compound; measured; method; volume [Å³/atom]
3R-zirconium(II) chloride; volume 21.33 Å³/atom (diffraction); DFT-HSE06; 24.6
cubic barium titanium oxide; volume 12.89 Å³/atom (diffraction); vdW-DF2; 13.7